Crystal	Space group	Case	Functional	Remark	Result	expt.
tetrataenite (FeNi)	-	(001)-plane biaxial strain: -2%	r²SCAN	-	net magnetic moment 1.7 μB/atom	unstrained Fe0.5Ni0.5 (alloy, Fm-3m): saturation moment per atom 1.56 μB (single crystal, 300 K, disordered, volume magnetization)
MnSe	Fm-3m	on the lattice of MnS	r²SCAN	-	density of states within about 0.2 eV of the Fermi level 0.363 states/eV per atom; mean Fermi velocity 6.934 10⁵ m/s; spin polarisation near the Fermi level 4.31 %; largest spin moment on one atom 4.143 μB	-
TaW	Cmmm, No. 65	[001] axis strained uniaxially by -1.5%	PBEsol	-	volume 16 Å³/atom	-
Zn₃In₂Si₃N₈	Pm, No. 6	[100] axis strained uniaxially by -0.5%	PET-OMAD-S (machine-learned potential)	-	energy relative to the unstrained cell 0.192 meV/atom; uniaxial stress, positive in tension -1.063 GPa	-
Mg₆S₄SeTe	P3m1, No. 156	-	PBEsol	-	elastic Debye temperature 279.6 K	-
PbSi₂N₄	Cc, No. 9	-	PBEsol	-	density 6.407 g/cm³; mean distance to the nearest neighbour 1.784 Å; lattice constant a 6.656 Å; lattice constant b 10.07 Å; lattice constant c 5.865 Å; β of the conventional cell 122.6 °	-
ZrTiN₂O	Cm, No. 8	-	PBE	-	theoretical band gap 1.3 eV	-
KCaCO₃F	P6̄m2, No. 187	-	r²SCAN	-	lowest optical phonon at the zone centre (negative if imaginary) 122.0 cm⁻¹; mean electronic relative permittivity 2.331; long-wavelength refractive index (mean over directions) 1.527; birefringence (extraordinary less ordinary index) -0.116	-
Mg₂Cd₂CaZnSe₆	Cm, No. 8	-	PBEsol	-	mean electron effective mass 0.15 m_e	-
FeCo3	P-3m1	P-3m1 order with 25% unlike pairs	MACE-MPA-0 (machine-learned potential)	-	bulk modulus 150 GPa	-
MoSi2-type Au₂Al	-	under 16 GPa	PBE+D3(BJ)-ATM	without LO-TO splitting	highest zone-center phonon frequency 257 cm-1	-
Ga₃B₃N₄P₂	P3m1, No. 156	-	rev-vdW-DF2	-	formation energy 0.2 eV/atom	-
NaLa₄VO₈	Cmmm, No. 65	-	PBE+U	-	formation energy -3.3 eV/atom	-
Li₃PO₄	I4/mmm, No. 139	-	PBEsol	-	formation energy -2.0 eV/atom	Li3PO4 (phase not stated): formation enthalpy -2095.8 kJ/mol (298.15 K)
tetragonal WSi₂	I4/mmm, No. 139	(100)-plane biaxial strain: -1%	PBEsol	-	theoretical band gap 0.0 eV	WSi2 (hexagonal, P6222): band gap 0.4 eV (film, resistivity vs temperature)
Ga₂AlAs₃	P6₃mc, No. 186	-	PET-MAD-S 1.6 (machine-learned potential)	-	formation energy -0.5 eV/atom	-
CdLu₂S₄ thiospinel	-	with the lattice vectors of MgLu₂S₄	PBEsol	doubtful	theoretical band gap 0.9 eV	unstrained CdLu2S4 (Fd-3m): band gap 2.5 eV (powder, 300 K, optical)
PVO₃	P4mm, No. 99	under 5 GPa	PBE	-	density of states within about 0.2 eV of the Fermi level 0.369 states/eV per atom; spin polarisation near the Fermi level 50.47 %; largest spin moment on one atom 1.117 μB	-
OsCrO₄	C2/m, No. 12	-	PBE+U	-	theoretical gap between filled and empty bands at the mesh's k-points, which can be wider than the band gap (0 if under 0.1 eV) 0.00 eV	-
B1 BaTe	-	[001] axis strained uniaxially by +2.4%	PET-OMat-S (machine-learned potential)	-	volume 45 Å³/atom	unstrained BaTe (Fm-3m): volume 42.62 Å³/atom (diffraction)
Pb₃C₂Ge	P3m1, No. 156	under 1 GPa	PBEsol	-	change in volume -1.580 %	-
B₅P₃AsSb	R3m, No. 160	-	PET-OMAD-S (machine-learned potential)	-	lowest optical phonon at the zone centre (negative if imaginary) 82.17 cm⁻¹	-
LaAlSi	I4₁md, No. 109	(001)-plane biaxial strain: +2.4%	LDA	-	lattice constant a 4.346 Å; lattice constant c 14.34 Å; density 4.756 g/cm³; mean distance to the nearest neighbour 2.681 Å; shortest distance from La to its first shell of neighbours 3.210 Å; longest distance from La to its first shell of neighbours 3.307 Å	unstrained LaAlSi (body-centered tetragonal, LaPtGe-type, I41md): a = 4.308, c = 14.662 Å (powder x-ray diffraction)
Fe₃Pt₂Pd₃Cu₄	P2/m, No. 10	-	PET-OMat-S (machine-learned potential)	not the ground state; without LO-TO splitting	highest zone-center phonon frequency 222 cm-1	-